Computed values

TiAgGa (space group P63/mmc, hexagonal) was studied in DFT (r2SCAN), where its elastic stiffness coefficient c33 equals 173.1 GPa, its elastic stiffness coefficient c44 equals 47.07 GPa, its polycrystalline Poisson's ratio ν (Hill average) equals 0.303, its polycrystalline longitudinal sound velocity equals 5.083 km/s, its vt (polycrystal) equals 2.703 km/s and its Debye temperature derived from elastic moduli equals 354.5 K.

Within DFT (r2SCAN), ordered NiGe0.5Si0.5 (space group P21/m, monoclinic) (-2% (001) biaxial strain) is found to have a maximum first-shell Si–neighbour separation r_max of 2.360 Å and a strain perpendicular to the (001) plane of 2.083 %.

NiRhAl2 (space group Fm-3m, cubic) was studied in GAM, where its bulk modulus B0 equals 167 GPa.

Within HSE12s, Cd6Co (space group R-3, rhombohedral) is found to have a theoretical bandgap energy of 0.00 eV.

Ge2BiSc3Te8 (space group Pm, monoclinic) (uniaxially strained by +1.5% along [010]) was studied in r2SCAN+rVV10, where its mean transverse strain ε_trans equals -0.459 %.

Within DFT (r2SCAN), La4PdAuSn8 (space group Cm, monoclinic) is found to have a ΔHf of -0.77 eV/atom.

Sn6GeSi5 (space group P3m1, trigonal) was studied in hybrid DFT (HSE06), where its theoretical bandgap energy equals 0.00 eV.

LaAgSbF (space group P4/nmm, tetragonal) was studied in PET-MAD-S 1.6 (machine-learned potential), where its ΔHf equals -1.98 eV/atom.

RbGeCl3 (space group Pmn21, orthorhombic) was studied in hybrid DFT (HSE06), where its theoretical direct gap Eg,dir equals 4.583 eV and its energy relative to the R-3 phase equals 56.26 meV atom⁻¹. In the lab, RbGeCl3 (P21/m) shows an optical gap of 3.9 eV (powder, UV-visible absorption edge).

Within hybrid DFT (HSE06), Sc4SnTe3 (space group Pm-3m, cubic) (fixed Sc4GeTe3 cell) is found to have a density of states within about 0.2 eV of the Fermi energy of 0.295 states/eV per atom.

Within mBJ, Tl3NbO4 (space group I-42m, tetragonal) is found to have a directionally averaged hole effective mass (harmonic mean) of 1.070 m_e.

Al7As4Sb3 (space group R3, rhombohedral) was studied in DFT (r2SCAN), where its vt (polycrystal) equals 3.131 km/s and its Debye temperature derived from elastic moduli equals 351.6 K.

Within vdW-DF-cx, Pb4PtS2Se3 (space group R3m, rhombohedral) is found to have a density of states within about 0.2 eV of the Fermi energy of 0.354 states/eV per atom.

TiCo2Sn (space group P4/mmm) (-0.5% biaxial strain in the (001) plane) was studied in DFT-PBEsol, where its density of states within about 0.2 eV of the Fermi energy equals 0.784 states/eV per atom, its average electron speed at the Fermi level equals 1.951 10⁵ m/s, its electron spin polarization in an energy window around EF equals -29.19 %, its maximum site-projected spin moment equals 0.731 μ_B, its E(ε) − E(0) equals 0.617 meV atom⁻¹ and its average in-plane normal stress (+ tensile, − compressive) equals -1.505 GPa. Measurements on unstrained TiCo2Sn (Fm-3m) find an ordered moment of 1.03 μB (for Co, Moment per Co).

β-TaRu was studied in DFT (r2SCAN), where its cell volume per atom equals 15.8 Å^3/atom. In experiments on it, the volume is 16.19 Å³/atom (diffraction).

Within hybrid DFT (HSE06), Heusler MnIr2Ga is found to have a magnetic moment of 1.07 Bohr magnetons per atom.

Ga6NP5 (space group P3m1) was studied in PET-OMat-S (machine-learned potential), where its lowest zone-centre optic mode frequency (negative when imaginary) equals 49.13 cm^-1.

Within PET-MAD-S 1.6 (machine-learned potential), RaAgSCl (space group P4/nmm, tetragonal) is found to have a cell volume per atom of 27.3 Å^3/atom.

Within DFT (r2SCAN), SeO3 (space group Cmcm, orthorhombic) is found to have an electron effective mass of 0.76 m_e.

Within PBEsol0, orthorhombic GeSe (-3% (001) biaxial strain) is found to have a theoretical bandgap energy of 1.74 eV. Experimentally, unstrained GeSe (Pnma) has a band gap of 1.08 eV (powder, optical reflectance).

Within HISS, Pt7Co (space group Fm-3m, cubic) (remark: doubtful; without LO-TO splitting) is found to have a highest Γ-point phonon frequency of 210 cm^-1.

Cr4MoN3 (space group P63/mmc, hexagonal) was studied in mBEEF, where its density of states within about 0.4 eV of the Fermi energy equals 0.490 states/eV per atom and its maximum site-projected spin moment equals 2.713 μ_B.

MgTaAg6 (space group P4/mmm, tetragonal) was studied in DFT (r2SCAN) (remark: without LO-TO splitting), where its highest Γ-point phonon frequency equals 215 cm^-1.

Within DFT (r2SCAN), Co3RuAg6Cu6 (space group Pm, monoclinic) (uniaxially strained by -0.5% along [100]) is found to have a theoretical bandgap energy of 0.00 eV.

Nb3Cr2Mo4 (space group P-3m1, trigonal) was studied in DFT-PBEsol, where its GH equals 95.55 GPa, its Young's modulus (Voigt–Reuss–Hill average) equals 252.9 GPa, its elastic stiffness coefficient c11 equals 363.0 GPa, its elastic stiffness coefficient c12 equals 166.3 GPa, its elastic stiffness coefficient c13 equals 187.7 GPa and its elastic stiffness coefficient c33 equals 337.5 GPa.

Within WC, NaLiHfF6 (space group P312, trigonal) is found to have a ΔHf of -3.38 eV/atom.

Within DFT (r2SCAN), Zr2TiPd2Ni2As4 (space group Pm) (+3% biaxial strain in the (001) plane) is found to have an a-axis lattice constant of 6.654 Å, a b-axis length of 3.952 Å, a c of 7.207 Å, a theoretical density of 7.539 g cm⁻³, an average distance from each atom to its closest neighbor of 2.481 Å and a minimum first-shell coordination distance d_min of Ni of 2.376 Å.

Within DFT-PBEsol, ScPdSn (space group P-62m) (+2% uniaxial strain along [0001]) is found to have a cell volume per atom of 19.0 Å^3/atom.

Zn2Al2N2SO (space group Pm) (on the lattice of Zn2Ga2N2SO) was studied in hybrid DFT (HSE06), where its electron effective mass equals 0.27 m_e.

Na2Ag2GeSn (space group P-6m2) was studied in r2SCAN+SOC, where its density of states within about 0.2 eV of the Fermi energy equals 0.383 states/eV per atom.

Within SevenNet-l3i5 (machine-learned potential), FeNiF6 (space group R-3, rhombohedral) is found to have a bulk modulus B0 of 25 GPa.

Within DFT-PBEsol, Re3PtS4Te4 (space group R3m) is found to have a ΔHf of -0.35 eV/atom.